First-principles data

Formula	Space group	System	measured	Method	Remark	Volume per atom [Å³ per atom]
SnTi2Pb3O9	P4mm	-	-	PBEsol	-	13.0
Mo3TaN4	P2/m	+2.25% uniaxial strain along [001]	-	r2SCAN	-	10.3
Ni2GeSi	P21/m	-	-	MACE-MPA-0 (machine-learned potential)	-	12.9
ordered Si0.5Sn0.5	Cm	-1.5% biaxial strain in the (001) plane	-	PBEsol	-	26.1
VMnNiSi	F-43m	at 16 GPa	-	MACE-MPA-0 (machine-learned potential)	-	10.6
V9Co3InGa3	Pm	-	-	PBE	-	13.4
GaIn2Sb3	Imm2	-	-	PET-MAD-S 1.6 (machine-learned potential)	-	32.9
NiCoFe2	P4/mmm	+0.5% biaxial strain in the (001) plane	-	PBE	-	11.6
ZnMg6S7	R-3m	-	-	PBE	-	17.7
zinc blende gallium mononitride	-	-	GaN (P63mc): volume = 11.52 Å³/atom (diffraction)	r2SCAN+D3(BJ)	-	11.6
Ni2K2RbF7	I4/mmm	-	-	PBE+U	-	15.0
monoclinic hafnium(IV) oxide	P2_1/c	-	volume = 11.53 Å³/atom (diffraction)	MACE-MPA-0+D3(BJ) (machine-learned potential)	-	11.6
ordered Sc0.5Al0.5N	P4/mmm	+2% uniaxial strain along [100]	-	PBEsol	-	10.1
ordered Cd0.75Hg0.25Te	R3m	-	-	rev-vdW-DF2	-	35.5
Sn2S3Se	P3m1	+0.75% biaxial strain in the (0001) plane	-	PBE+D3(BJ)	-	23.6
SnZrSr2O6	P4/mcc	-	-	rigid-ion Morse (force field)	-	13.8
WNbS2Te2	P3m1	+1.5% uniaxial strain along [11-20]	-	PBE+D3(BJ)	-	21.5
NbScP2Br2	Pm	-	-	PBE+D3(BJ)	-	22.7
dhcp aluminium	-	-	Al (Fm-3m): volume = 16.60 Å³/atom (diffraction)	PBEsol	-	16.2
TiHf2SiO8	I-4m2	-	-	PBEsol	-	11.3
Ta2CSi	Pmmn	at 3 GPa	-	r2SCAN	-	13.8
ordered Cd0.5Zn0.5F2	Cmmm	-2% uniaxial strain along [100]	-	PBEsol	-	13.3
GdBa	Pm-3m	-1% biaxial strain in the (001) plane	-	LDA	-	38.9
WSnO5	Amm2	-	-	PET-OMat-S (machine-learned potential)	-	14.6
SnSi2	Imma	at 3 GPa	-	PBEsol	-	23.1
rock-salt YSe	Fm-3m	-	volume = 23.19 Å³/atom (diffraction)	MACE-MPA-0 (machine-learned potential)	-	24.1
Ge2SiC	P-6m2	-	-	LDA	doubtful: it relaxed to a cell whose proportions differ from the given one's by over 8%	19.4
vacancy-ordered double perovskite Cs2WCl6	Fm-3m	-	volume = 29.87 Å³/atom (293 K, diffraction)	PBE	-	32.6
ordered Mg3Sb1.5As0.5	R-3m	at 4 GPa	-	PBEsol	-	25.3
SnS2	I-42d	-4.5% biaxial strain in the (100) plane	-	LDA	-	23.9
SnTiBa2O6	Amm2	-1% uniaxial strain along [001]	-	r2SCAN	-	13.5
PdCoNi6	R-3m	at 20 GPa	-	EAM (force field)	-	10.4